Simulation summary

## GeVFeO4 (P2_12_12_1, orthorhombic)
PBE+U results
net magnetization: 0.00 μ_B/atom

## RuMnO3 (R3c, rhombohedral), ε_biax = +2% in the (0001) plane
r2SCAN meta-GGA results
remark: doubtful
net magnetization: 0.60 μ_B/atom

## GaCrS2Br2, nanosheet
r2SCAN meta-GGA results
net magnetization: 0.50 μ_B/atom

## Ni2CoFe5B8 (Pm, monoclinic), +2% strain applied along the [100] axis
WC results
net magnetization: 0.24 μ_B/atom

## monoclinic FeNbO4 (P2/c)
HSE06 hybrid DFT results
remark: not the ground state
net magnetization: 0.83 μ_B/atom

## CoMoSi4 (Cmmm)
r2SCAN meta-GGA results
net magnetization: 0.32 μ_B/atom

## GdYO2 (R3m), -2% biaxial strain in the (0001) plane
GGA-PBE results
net magnetization: 2.11 μ_B/atom

## MnSnO3 (R3c)
GGA-PBE results
remark: not the ground state
net magnetization: 0.99 μ_B/atom

## FeMn3PtNi3 (P-4m2)
GGA-PBE results
net magnetization: 1.87 μ_B/atom

## NbIr2RuO8 (Cmm2, orthorhombic), -0.8% strain applied along the [001] axis
vdW-DF-cx results
net magnetization: 0.00 μ_B/atom

## L10 FeNi, +0.5% strain applied along the [100] axis
GGA-PBE results
net magnetization: 1.63 μ_B/atom
measured: unstrained Fe0.5Ni0.5 (alloy, Fm-3m): saturation moment per atom 1.65 μB (magnetisation)

## LaMnCuGe2 (I-4m2)
GGA-PBE results
net magnetization: 0.72 μ_B/atom

## Sn2Mn3V3 (Pm, monoclinic), +2% [010] uniaxial strain, lateral dimensions fixed
GGA-PBE results
remark: doubtful
net magnetization: 0.61 μ_B/atom

## rhombohedral FeBiO3 (R3c, rhombohedral), under 8 GPa pressure
PBEsol+U results
net magnetization: 0.00 μ_B/atom
measured: FeBiO3 (perovskite): saturation moment per atom 0.01 μB (in a saturating field, 5 K, weak ferromagnetism of canted antiferromagnet, epitaxial film, SQUID magnetometry)

## V2Rb2Cs4O7 (P2_1/c, monoclinic)
PBE+U results
net magnetization: 0.00 μ_B/atom

## VHf2SiO8 (P-4m2, tetragonal), under 1.5 GPa pressure
r2SCAN meta-GGA results
net magnetization: 0.08 μ_B/atom